Computed values

PET-OMAD-S (machine-learned potential) predicts that trigonal In₂BSb₃ (P-3m1, no. 164) ((11-20) plane strained biaxially by -1%) has a strain energy per atom of 1.094 meV per atom and a mean in-plane stress σ_∥ (positive = tensile) of -0.743 GPa.
PBEsol predicts that rhombohedral GaAs (R-3m, no. 166) (in the unit cell of GaP) (remark: without LO-TO splitting) has a highest Γ-point phonon frequency of 316 cm⁻¹. When unstrained GaAs (F-43m) is measured, the highest zone-centre phonon is 267.5 cm⁻¹ (zone-centre TO phonon).
PBEsol gives tetragonal BaY₂Ta₂O₉ (I4/mmm, no. 139) (at 4 GPa) a theoretical band gap of 1.95 eV.
PBE gives tetragonal La₂FeAlO₆ (P4/mmm, no. 123) (at 5 GPa) (remark: doubtful) a largest local magnetic moment (spin contribution) of 2.230 μB.
r2SCAN predicts that monoclinic Rb₂Ni₂O₃F₂ (C2/m, no. 12) has a net spin moment of 0.00 μ_B/atom.
rSCAN gives tetragonal TiNb₄Ru₅ (P4/mmm, no. 123) a N(E) within ~0.2 eV of E_F of 0.998 states/eV per atom.
PBE gives cubic ordered BaZr₀.₅Ti₀.₅O₃ (Fm-3m, no. 225) (remark: doubtful: it includes the strain energy of another functional's geometry) a heat of formation of -3.17 eV atom⁻¹.
PET-OMat-S (machine-learned potential) predicts that cubic V₄CN₃ (Pm-3m, no. 221) (uniaxial strain ε = -3.6% along [001]) has a strain energy per atom of 21.71 meV per atom and an axial stress under uniaxial loading (tensile positive) of -23.02 GPa.
PBE predicts that O3-LiNiO₂ ((0001) plane strained biaxially by -0.75%) has a unit cell dimension a of 2.874 Å, a lattice parameter c of 14.27 Å, a density of 4.763 g/cm^3, an average nearest-neighbor distance of 2.006 Å, a minimum distance from O to its nearest neighbors of 1.968 Å and a longest O–neighbour distance in the first coordination sphere of 2.121 Å. Measurements on unstrained LiNiO2 (layered, R-3m) find a density of 4.8 g/cm³ (theoretical (crystallographic) density). Measurements on unstrained LiNiO2 (α-NaFeO2 type, R-3m) find a = 2.878, c = 14.19 Å.
PBE+U gives trigonal CrVO₂F₄ (P3₁, no. 144) a heat of formation of -2.62 eV atom⁻¹.
PBEsol gives TaN (P-62m) (+3% biaxial strain in the (0001) plane) a unit cell dimension a of 5.338 Å, a lattice parameter c of 2.862 Å, a density of 13.75 g/cm^3, an average nearest-neighbor distance of 2.115 Å, a minimum distance from N to its nearest neighbors of 2.081 Å and a longest N–neighbour distance in the first coordination sphere of 2.183 Å. In the lab, unstrained TaN (hexagonal, P-62m) shows a density of 14.1 g/cm³ (directly measured, not X-ray density). In the lab, unstrained TaN (ε, hexagonal, P-62m) shows a = 5.191, c = 2.906 Å.
PBEsol gives cubic PbHfO3 (Pm-3m) (started as Pm-3m) (remark: doubtful: it includes the strain energy of another functional's geometry) a heat of formation of -2.75 eV atom⁻¹.
PBEsol predicts that monoclinic Fe₃Zn₄ (C2/m, no. 12) has a mean atomic volume of 12.2 Å^3/atom.
PBEsol predicts that tetragonal FeCo₆Pt (P4/mmm, no. 123) ((110) plane strained biaxially by +1.5%) has a N(E) within ~0.2 eV of E_F of 1.154 states/eV per atom, a near-E_F spin polarization of -66.75 %, a largest local magnetic moment (spin contribution) of 2.576 μB, a strain energy per atom of 6.779 meV per atom and a mean in-plane stress σ_∥ (positive = tensile) of 6.504 GPa.
r2SCAN+D3(BJ) predicts that tetragonal KIn₂CSb (P4mm, no. 99) ((001) plane strained biaxially by +1.5%) (remark: doubtful) has a N(E) within ~0.2 eV of E_F of 0.295 states/eV per atom.
PW91 gives tetragonal Ba₃O₂S (I4/mmm, no. 139) an electron effective mass m* of 0.46 m_e.